Computed values

Formula, Space group, System, Method, Remark, Result, observed
8-formula-unit SrTiO3 perovskite supercell with 4 Ba substituted for Sr, -, "one quasi-random cell, (001) film at +2% biaxial strain, space group Ama2, pseudocubic axes a ≤ b", r2SCAN+rVV10, not checked against measurements; for one orientation of the dopants, unit-cell dimension a 4.029 Å; length of lattice vector b 4.029 Å; length of lattice vector c 3.887 Å; V/Z 63.10 Å3; average bond angle at the anions bridging octahedra 171.5 deg, -
Au2Be, I4/mmm, -, RPBE, -, unit cell dimension a 2.9398 Å; length of lattice vector c 10.4171 Å, -
Ruddlesden-Popper phase Sr3Hf2O7, -, "(001) film at +2% biaxial strain, space group Cmc21, the ideal Ruddlesden-Popper cell's axes a ≤ b", PBEsol, not checked against measurements, unit-cell dimension a 4.162 Å; length of lattice vector b 4.162 Å; length of lattice vector c 20.410 Å; V/Z 176.75 Å3; average bond angle at the anions bridging octahedra 160.1 deg, -
cubic zinc-blende AlN with 58.3% of the cations substituted by Sc, -, "cell and ions relaxed to zero stress, single Sc28Al20N48 SQS cell", PBEsol, -, a-axis length 4.649 Å, -
W, "Im-3m, cubic", -, PBEsol, -, unit cell dimension a 3.1544 Å, "a = 3.158 Å (bcc, 293 K)"
O-doped wurtzite Al0.75Sc0.25N with O on 6.25% of anion sites and charge-compensating vacancies on 2.08% of cation sites, -, "(0001) film, equibiaxial strain +3%, one SQS realization, cell contents Al35Sc12N45O3", r²SCAN, not checked against measurements, a-axis length 3.322 Å; unit-cell dimension along the c axis 4.857 Å, -
rutile TiO2 with 4 interstitial H and 1 Ti vacancy in 8 formula units, -, "lowest arrangement found, stress-free, space group P1, the ideal rutile cell's axes a ≤ b", LDA, not checked against measurements, unit-cell dimension a 4.569 Å; length of lattice vector b 4.600 Å; length of lattice vector c 2.919 Å; V/Z 30.66 Å3; max. cell-angle deviation from 90° 1.2 deg, -
cubic zinc-blende Al0.83Sc0.17N with 12.5% of the cations substituted by Y, -, "cell and ions relaxed to zero stress, single Al34Sc8Y6N48 SQS cell", r²SCAN, not checked against measurements, a-axis length 4.563 Å, -
wurtzite AlN co-doped with Mg (4.17% of cation sites) and Zr (4.17% of cation sites), -, "cell and ions relaxed to zero stress, single Al44Mg2Zr2N48 SQS cell", r²SCAN, not checked against measurements, a-axis length 3.141 Å; unit-cell dimension along the c axis 5.000 Å, -
Cd-doped wurtzite ZnO with Cd on 8.33% of cation sites, -, "cell and ions relaxed to zero stress, single Zn44Cd4O48 SQS cell", r2SCAN+rVV10, not checked against measurements, a-axis length 3.257 Å; unit-cell dimension along the c axis 5.233 Å, -
Gd-substituted polar orthorhombic HfO2 with Gd on 6.25% of cation sites and 1.56% of the O sites vacant to compensate it, -, "(111) film, equibiaxial strain -2%, one SQS realization, cell contents Hf30Gd2O63", r²SCAN, not checked against measurements, a-axis length 5.216 Å; unit-cell dimension along the b axis 5.016 Å; unit-cell dimension along the c axis 5.071 Å, -
wurtzite-structure Al0.75Sc0.25N with 12.5% cation-site occupancy by titanium and 4.17% charge-compensating metal-site vacancies, -, "cell and ions relaxed to zero stress, single Al28Sc12Ti6N48 SQS cell", r²SCAN, not checked against measurements, a-axis length 3.300 Å; unit-cell dimension along the c axis 4.806 Å, -
layered hexagonal (held flat) Al0.75Sc0.25N with compensating vacancies on 4.17% of the cation sites and compensating vacancies on 4.17% of the N sites, -, "cell and ions relaxed to zero stress, single Al34Sc12N46 SQS cell", r²SCAN, -, a-axis length 3.397 Å; unit-cell dimension along the c axis 4.283 Å, -
Ruddlesden-Popper phase Ca2HfO4, -, "(001) thin film, +2% biaxial epitaxial strain, Pbca symmetry, a ≤ b along the ideal Ruddlesden-Popper cell axes", PBEsol, not checked against measurements, unit-cell dimension a 4.099 Å; length of lattice vector b 4.099 Å; length of lattice vector c 11.578 Å; V/Z 97.26 Å3; average bond angle at the anions bridging octahedra 149.4 deg, -
rutile TiO2 with 2 Al for Ti and 1 O vacancy in 8 formula units, -, "lowest arrangement found, (101) film at -1% biaxial strain, space group P1, the ideal rutile cell's axes", PBEsol, not checked against measurements, unit-cell dimension a 4.524 Å; length of lattice vector b 4.503 Å; length of lattice vector c 2.956 Å; V/Z 30.09 Å3; max. cell-angle deviation from 90° 1.9 deg, -
"h-BN-like AlN with 16.7% Y substitution on the cation sublattice, layers constrained to be planar", -, "Al40Y8N48 SQS supercell, one configuration, coherent with wurtzite (0001) at -1% biaxial strain", LDA, not checked against measurements, a-axis length 3.174 Å; unit-cell dimension along the c axis 4.649 Å, -
wurtzite AlN co-doped with Zn (16.7% of cation sites) and Si (16.7% of cation sites), -, "(0001) film, equibiaxial strain -1%, one SQS realization, cell contents Al32Zn8Si8N48", PBEsol, not checked against measurements, a-axis length 3.074 Å; unit-cell dimension along the c axis 5.036 Å, -
SrZrO3 crystallized in a perovskite lattice, -, "biaxially strained (110) film, ε = -2%, Pnma structure, pseudocubic axes apc ≤ bpc", r2SCAN+rVV10, not checked against measurements, unit-cell dimension a 4.097 Å; length of lattice vector b 4.097 Å; length of lattice vector c 4.018 Å; V/Z 67.39 Å3; average bond angle at the anions bridging octahedra 154.5 deg; max. cell-angle deviation from 90° 2.2 deg, -
wurtzite AlN co-doped with Mg (8.33% of cation sites) and Hf (8.33% of cation sites), -, "(0001) film, equibiaxial strain +3%, one SQS realization, cell contents Al40Mg4Hf4N48", r²SCAN, not checked against measurements, a-axis length 3.270 Å; unit-cell dimension along the c axis 4.882 Å, -
wurtzite Zn0.67Mg0.33O with Na on 4.17% of the cation sites and compensating vacancies on 2.08% of the O sites, -, "cell and ions relaxed to zero stress, single Zn30Mg16Na2O47 SQS cell", r2SCAN+rVV10, not checked against measurements, a-axis length 3.259 Å; unit-cell dimension along the c axis 5.161 Å, -
lanthanum telluride LaTe3, "Cmcm, orthorhombic", axes a < c < b, r²SCAN, "without dispersion, so weakly bound layers or chains may lie too far apart", unit cell dimension a 4.428 Å; length of lattice vector b 27.227 Å; length of lattice vector c 4.428 Å, "a = 4.405, c = 4.42 Å (on the paper's own axes)"
wurtzite AlN co-doped with Zn (25% of cation sites) and V (12.5% of cation sites), -, "cell and ions relaxed to zero stress, single Al30Zn12V6N48 SQS cell", PBEsol, not checked against measurements, a-axis length 3.153 Å; unit-cell dimension along the c axis 5.049 Å, -
perovskite SrTiO3 with 1 Y_Ti and 1 Ta_Ti substitutions in 4 formula units, -, "zero-stress geometry in P1, lowest-energy atomic arrangement found, axes chosen so that apc ≤ bpc ≤ cpc", r2SCAN+rVV10, not checked against measurements, unit-cell dimension a 4.012 Å; length of lattice vector b 4.020 Å; length of lattice vector c 4.030 Å; V/Z 64.99 Å3; average bond angle at the anions bridging octahedra 160.8 deg; max. cell-angle deviation from 90° 0.3 deg, -
RP-phase Sr3Ti2O7 with 1 Ba_Sr per 2 f.u., -, "stress-free, space group Cmmm, the ideal Ruddlesden-Popper cell's axes a ≤ b", LDA, not checked against measurements, unit-cell dimension a 3.870 Å; length of lattice vector b 3.870 Å; length of lattice vector c 20.116 Å; V/Z 150.63 Å3; average bond angle at the anions bridging octahedra 178.8 deg, -